Calculated properties

Calculations on VP$_2$ (C2/m) (using the WP$_2$ cell parameters) with PBEsol yield a calculated bandgap of 0.0 eV. With HSE06, we obtain for Li$_2$AlF$_6$ (P$\bar{3}$m1) a calculated bandgap of 0.0 eV. With HSE06, we obtain for Ag$_4$Au$_2$TaNbS$_8$ (P$\bar{4}$m2) (-2% (001) biaxial strain) a calculated bandgap of 2.2 eV. With r²SCAN+SOC, we obtain for HfZr$_2$Co$_3$Zn$_3$In$_3$ (Imm2) a calculated bandgap of 0.0 eV. Calculations on B$_4$PAs$_2$Sb (R3m) (+0.5% (11$\bar{2}$0) biaxial strain) with r²SCANh yield a calculated bandgap of 1.1 eV. Calculations on TiGeSi (P4/mmm) (using the WGeSi cell parameters) with optB88-vdW yield a calculated bandgap of 0.0 eV. Calculations on Rb4RuO4 (C2/m) (+2.25% shear strain between [100] and [010]) with PBEsol yield a calculated bandgap of 0.3 eV. Calculations on MgAgInGa (Cm) with HSE06 yield a calculated bandgap of 0.0 eV. With PBEsol, we obtain for MgGa$_2$GeN$_4$ (I$\bar{4}$2m) (-1.5% [001] uniaxial strain, lateral dimensions fixed) a calculated bandgap of 2.2 eV. Experimentally, SnTiO3 (R-3) has a band gap of 1.82 eV (powder, diffuse reflectance). With HSE06, we obtain for ilmenite SnTiO$_3$ a calculated bandgap of 2.3 eV. With HSE06, we obtain for Mg$_2$Zn$_2$SSe$_3$ (P3m1) a calculated bandgap of 2.7 eV. Calculations on MgHfPtPd (F$\bar{4}$3m) with TM yield a calculated bandgap of 0.0 eV. With LDA, we obtain for Al$_3$PAs$_2$ (I$\bar{4}$m2) a calculated bandgap of 1.4 eV. Calculations on Zr$_4$Fe$_2$Pd$_2$Bi$_3$Sb (C2) (using the Zr$_4$Fe$_2$Ni$_2$Bi$_3$Sb cell parameters) with HSE06 yield a calculated bandgap of 1.1 eV. With r²SCAN, we obtain for Pb4Cd2Se5Te (P-3m1) a calculated bandgap of 0.6 eV. Calculations on AgY2ScC (P4/mmm) (on the lattice of MgY2ScC) with HSE06 yield a calculated bandgap of 0.0 eV. With HSE06, we obtain for Au$_4$In$_3$ (I4/mmm) a calculated bandgap of 0.0 eV. With HSE06, we obtain for BaNa$_2$Mg (Fm$\bar{3}$m) (using the BaCa$_2$Mg cell parameters) a calculated bandgap of 0.0 eV. In the lab, KSbS2 (C2/c) shows a band gap of 1.67 eV (polycrystal, 300 K, database entry flagged as not calculated). With HISS, we obtain for KSbS2 (P-3m1) a calculated bandgap of 1.4 eV. Calculations on half-Heusler TiCoSb (-2% axial strain in the [110] direction) with sX-LDA yield a calculated bandgap of 0.5 eV. Calculations on HfRu2In (P4/mmm) with HSE06 yield a calculated bandgap of 0.0 eV. With HSE06, we obtain for HfMoP (P$\bar{6}$2m) (using the HfTiP cell parameters) a calculated bandgap of 0.0 eV. Calculations on Fe3Ge (Fm-3m) (+2% biaxial strain in the (110) plane) with PBEsol yield a calculated bandgap of 0.0 eV. Experimentally, unstrained TiSi2 (face-centred orthorhombic, Fddd) has a band gap of 0 eV (a metal, no gap). With TM, we obtain for C54 TiSi$_2$ (Fddd) (+1.2% axial strain in the [100] direction) a calculated bandgap of 0.0 eV. Calculations on Pt10CuNi (Imm2) with optPBE-vdW yield a calculated bandgap of 0.0 eV. With PBEsol, we obtain for CuNiZn$_2$ (P4/mmm) a calculated bandgap of 0.0 eV. As measured, ZrO2 (phase not stated) has a band gap of 5.6 eV. Calculations on ZrO2 (Pca21) with vdW-DF-C09 yield a calculated bandgap of 3.7 eV. With DD-RSH-CAM, we obtain for CdZnSeTe (R3m) (+1.6% biaxial strain in the (10-10) plane, other dimensions held) a calculated bandgap of 1.5 eV. With r²SCAN+SOC, we obtain for Rh$_3$AgGa$_2$ (P2/m) a calculated bandgap of 0.0 eV. In the lab, MnCN2 (R-3m) shows a band gap of 3.4 eV (powder, 295 K, N K-edge X-ray emission and absorption). With revPBE0, we obtain for MnCN$_2$ (R$\bar{3}$m) a calculated bandgap of 4.4 eV. With HISS, we obtain for CdHgS$_2$ (P$\bar{4}$m2) ((3,3) superlattice) a calculated bandgap of 1.5 eV. Experimentally, unstrained VRu (CsCl type, Pm-3m) has a band gap of 0 eV (a metal, no gap). Calculations on B2 VRu (Pm-3m) (+3% uniaxial strain along [111]) with HSE06 yield a calculated bandgap of 0.0 eV.